Within SevenNet-0 (machine-learned potential), Hf4ZnGaN2 (P-6m2) (remark: without LO-TO splitting) is found to have an ω_max(Γ) of 461 1/cm.

Within DFT (LDA), the zinc telluride ZnTe (remark: without LO-TO splitting) is found to have an ω_max(Γ) of 192 1/cm. Measurements on ZnTe (F-43m) find a highest zone-centre phonon of 177 cm⁻¹ (zinc blende, single crystal, 300 K, off-resonance Raman).

the magnesium mercury lead sulfide MgHg2Pb2S5 (Imm2) was studied in PET-OMAD-S (machine-learned potential) (remark: without LO-TO splitting), where its ω_max(Γ) equals 343 1/cm.

Sc6P3TeSe2 (C2/m) was studied in DFT-PBEsol (remark: without LO-TO splitting), where its ω_max(Γ) equals 373 1/cm.

Within hybrid DFT (HSE06), the hafnium copper silicide HfCuSi2 (P4/nmm) ((001) biaxial strain, ε = +2.4%) (remark: without LO-TO splitting) is found to have an ω_max(Γ) of 338 1/cm.

RuPt (P4/mmm) was studied in PBEsol+SOC (remark: without LO-TO splitting), where its ω_max(Γ) equals 211 1/cm.

Within DFT (r2SCAN), Ca2OTe (P4/nmm) (remark: without LO-TO splitting) is found to have an ω_max(Γ) of 422 1/cm.

ThCr2Si2-type SrCo2Si2 ((001) biaxial strain, ε = -1%) was studied in DFT (r2SCAN) (remark: without LO-TO splitting), where its ω_max(Γ) equals 412 1/cm.

the scandium tantalum oxide ScTaO4 (C2/c) was studied in DFT-PBEsol (remark: without LO-TO splitting), where its ω_max(Γ) equals 804 1/cm.

B19 WIr ((001) biaxial strain, ε = +0.8%) was studied in hybrid DFT (HSE06) (remark: without LO-TO splitting), where its ω_max(Γ) equals 188 1/cm.

Within DFT (r2SCAN), Zn3CoN (P4/mmm) (remark: without LO-TO splitting) is found to have an ω_max(Γ) of 733 1/cm.

Tl2TeCl2Br4 (I4/m) was studied in hybrid DFT (HSE06) (remark: without LO-TO splitting), where its ω_max(Γ) equals 265 1/cm.

TeBr3 (Cm) was studied in HSE06+D3 (remark: without LO-TO splitting), where its ω_max(Γ) equals 238 1/cm.

Within DFT (r2SCAN), the zinc hafnium nitride ZnHfN2 (I-42d) ((001) biaxial strain, ε = +2.4%) (remark: without LO-TO splitting) is found to have an ω_max(Γ) of 740 1/cm.

Within hybrid DFT (HSE06), Mo2IrZn intermetallic (P4/mmm) (remark: without LO-TO splitting) is found to have an ω_max(Γ) of 248 1/cm.

Within DFT (r2SCAN), the gallium tantalum oxide GaTaO4 (C2/m) (remark: without LO-TO splitting) is found to have an ω_max(Γ) of 938 1/cm.

Within DFT-PBEsol, the sodium silver antimonide Na3Ag3Sb2 (R-3m) (remark: without LO-TO splitting) is found to have an ω_max(Γ) of 224 1/cm.

Within DFT (r2SCAN), CoMo intermetallic (Pm-3m) (remark: not the ground state; without LO-TO splitting) is found to have an ω_max(Γ) of 230 1/cm.

h-TiAl2 (-3% biaxial strain parallel to (100), zero out-of-plane strain) was studied in hybrid DFT (HSE06) (remark: without LO-TO splitting), where its ω_max(Γ) equals 396 1/cm.

Within MACE-MPA-0 (machine-learned potential), the rubidium yttrium tin bromide RbYSnBr6 (P312) (remark: without LO-TO splitting) is found to have an ω_max(Γ) of 188 1/cm.

the rubidium cadmium zirconium oxide Rb2CdZrO4 (I-4) was studied in hybrid DFT (HSE06) (remark: without LO-TO splitting), where its ω_max(Γ) equals 745 1/cm.

the silver cadmium gallium selenide AgCd2GaSe4 (I-42m) was studied in DFT-PBEsol (remark: without LO-TO splitting), where its ω_max(Γ) equals 234 1/cm.

the indium platinum telluride InPt2Te3 (P-3m1) was studied in DFT-PBEsol (remark: without LO-TO splitting), where its ω_max(Γ) equals 149 1/cm.

C49 ZrSi2 ((001) biaxial strain, ε = -3%) was studied in HISS (remark: without LO-TO splitting), where its ω_max(Γ) equals 472 1/cm.

Y3Ru2In intermetallic (P4/mmm) ((110) biaxial strain, ε = -2%) was studied in hybrid DFT (HSE06) (remark: without LO-TO splitting), where its ω_max(Γ) equals 228 1/cm.

the tantalum niobium carbide TaNb2C2 (R-3m) was studied in DFT-PBEsol (remark: without LO-TO splitting), where its ω_max(Γ) equals 652 1/cm.

Within PET-OMAD-S (machine-learned potential), Be2ZnHgS4 (P-42m) (remark: without LO-TO splitting) is found to have an ω_max(Γ) of 543 1/cm.

Within DFT-PBEsol, La2AgIn3 intermetallic (P3m1) (under 1.5 GPa pressure) (remark: without LO-TO splitting) is found to have an ω_max(Γ) of 163 1/cm.

Within r2SCAN+D4, CsNaPH (P3m1) (at 3 GPa) (remark: without LO-TO splitting) is found to have an ω_max(Γ) of 2264 1/cm.

Within r2SCAN+rVV10, the tin molybdenum sulfide SnMoS4 (Cm) (remark: without LO-TO splitting) is found to have an ω_max(Γ) of 385 1/cm.

In2Sb2SeSTe4 (P2/m) (on the lattice of Bi2Sb2SeSTe4) was studied in rVV10 (remark: without LO-TO splitting), where its ω_max(Γ) equals 164 1/cm.

Hf3Ru2Pd intermetallic (P4/mmm) was studied in MACE-MPA-0 (machine-learned potential) (remark: without LO-TO splitting), where its ω_max(Γ) equals 167 1/cm.